First-principles data

CuTaO3 (R-3c)
functional: HSE06
computed band gap: 2.1 eV
experiment: band gap 2.23 eV (powder, diffuse reflectance)

ordered Cs0.2Rb0.8F (R-3m)
functional: HSE06
computed band gap: 7.7 eV

Sr2ZnZrO5 (Ima2)
functional: HSE06
computed band gap: 4.5 eV

LaN (lanthanum nitride) (Pnma)
functional: r2SCAN+rVV10
computed band gap: 0.3 eV

KY2CuTe4 (Cmcm)
functional: HSE06
computed band gap: 1.2 eV

Sc2Ni2SnTe (P-4m2)
functional: GGA-PBE
computed band gap: 0.0 eV

NaLu2TaO6 (R3)
functional: G0W0 with spin-orbit coupling
computed band gap: 6.0 eV

Ag2HgO2 (I41/a)
functional: HSE06
computed band gap: 1.5 eV